DFT results

Formula & Space group & System & Method & Remark & Result & lab value \\
\hline
Cu2GeO3 & Imm2 & - & r²SCAN & has imaginary modes; may be too low, without LO-TO splitting & largest phonon frequency in the Brillouin zone 746 1/cm & - \\
La2SiO5 & C2/c & at 600 K & r²SCAN & - & lattice contribution to the thermal conductivity along a within one grain of size 100 nm 1.2 W/m·K; grain-interior phonon thermal conductivity parallel to b at 100 nm grain size 0.95 W/m·K; κ_L along c in a single 100 nm grain 1.1 W/m·K & - \\
Zn2GeSiN4 & P2_1 & - & r²SCAN & signs depend on the cell's orientation & piezo constant e34 -0.28 C m⁻²; piezo constant e36 0.02 C m⁻² & - \\
Ge2OF2 & C2/m & holes & r²SCAN + SOC & - & S (600 K, doping 1e+18 cm⁻³) 722 uV/K; S (600 K, doping 1e+19 cm⁻³) 524 uV/K; S (600 K, doping 1e+20 cm⁻³) 327 uV/K; S (600 K, doping 1e+21 cm⁻³) 143 uV/K & - \\
LaMg2VN4 & Pmn21 & - & r²SCAN & - & wavenumber ν̃ of the most intense IR line 683 1/cm; IR intensity of the most intense mode 2787 km/mol; IR intensity summed over all modes 10461 km/mol; frequency of the highest polar LO mode 849 1/cm & - \\
YMgScS4 & Imma & holes & HSE06 + SOC & - & S (600 K, doping 1e+18 cm⁻³) 682 uV/K; S (600 K, doping 1e+19 cm⁻³) 484 uV/K; S (600 K, doping 1e+20 cm⁻³) 293 uV/K; S (600 K, doping 1e+21 cm⁻³) 133 uV/K & - \\
CrMoF6 & R-3 & for T = 600 K & r²SCAN+U & - & phonon frequency at 50% of cumulative κ_lat (grain size 100 nm) 74 1/cm; phonon frequency at 90% of cumulative κ_lat (grain size 100 nm) 248 1/cm & - \\
Cu2ZnSnSe3S & Cm & - & r²SCAN & may be too low, without LO-TO splitting & largest phonon frequency in the Brillouin zone 314 1/cm & - \\
SrYAgTe3 & Cmcm & - & r²SCAN+rVV10 & - & calculated lowest direct bandgap 1.33 eV; calculated E_gap with SO coupling 0.85 eV & - \\
Rb2Pd3S4 & Fmmm & conduction-band electrons & HSE06 + SOC & - & peak relaxation-time-normalized power factor at room temperature 21 ×10¹⁰ W/(m K² s); peak relaxation-time-normalized power factor at 600 K 40 ×10¹⁰ W/(m K² s); peak relaxation-time-normalized power factor at 900 K 46 ×10¹⁰ W/(m K² s) & - \\
K2NaTlF6 & Fm-3m & conduction-band electrons & HSE06 + SOC & - & S (600 K, doping 1e+18 cm⁻³) -542 uV/K; S (600 K, doping 1e+19 cm⁻³) -345 uV/K; S (600 K, doping 1e+20 cm⁻³) -162 uV/K; S (600 K, doping 1e+21 cm⁻³) -45 uV/K & - \\
MoS2 (moly disulfide) & P-6m2 & - & r²SCAN+rVV10 & without LO-TO splitting & highest optical phonon frequency at Γ 473 1/cm & MoS2 (P63/mmc): highest zone-centre phonon = 470 cm⁻¹ (300 K, infrared reflectivity) \\
CrOCl (chromium(III) oxide chloride) & Pmmn & - & r²SCAN+U+rVV10 & - & mean on-site interatomic force constant (IFC) for Cr 325 N/m; mean on-site interatomic force constant (IFC) for O 247 N/m; mean on-site interatomic force constant (IFC) for Cl 113 N/m & - \\
Cd2Zn2TeSe3 & C2 & - & r²SCAN+rVV10 and r²SCAN & - & effective e_33 along the optimum direction 0.15 C m⁻²; piezoelectric coefficient d_33 maximized over crystal orientation 2.6 pC/N; largest shear piezoelectric strain coefficient 4.4 pC/N; absolute value of the hydrostatic piezoelectric charge coefficient 0.3 pC/N; longitudinal piezoelectric g constant maximised over direction 29.1 mV m/N; max. thickness-mode k² 0.3 % & - \\
Li3PrSb2 & P-3m1 & holes & r²SCAN + SOC & The undoped crystal's own electrons and holes change the coefficient by 10 μV/K or more up to 10¹⁹ per cm³ at 300 K, up to 10²⁰ at 600 K and up to 10²⁰ at 900 K, and the second set's often at heavier doping and lower temperature too. Those values, of which some even have their sign reversed, hang on the overlap, and on giving electrons and holes the same relaxation time. r2SCAN can close a real gap. In the DFT code and without spin-orbit coupling, HSE06 gives these bands a gap of 0.07 eV & S (600 K, doping 1e+18 cm⁻³) -35 uV/K; S (600 K, doping 1e+19 cm⁻³) -26 uV/K; S (600 K, doping 1e+20 cm⁻³) 57 uV/K; S (600 K, doping 1e+21 cm⁻³) 45 uV/K & - \\
ZrSiS (zirconium silicon sulfide) & P4/nmm & - & r²SCAN & - & dω_max/dP 3.5 cm-1/GPa; −∂ln ν/∂ln V for the topmost phonon mode 1.32; smallest Gruneisen parameter of phonon modes at 50 cm-1 and above 0.82; bulk modulus (K) 131 GPa & bulk modulus = 141 GPa (tetragonal PbFCl-type, high-pressure synchrotron XRD) \\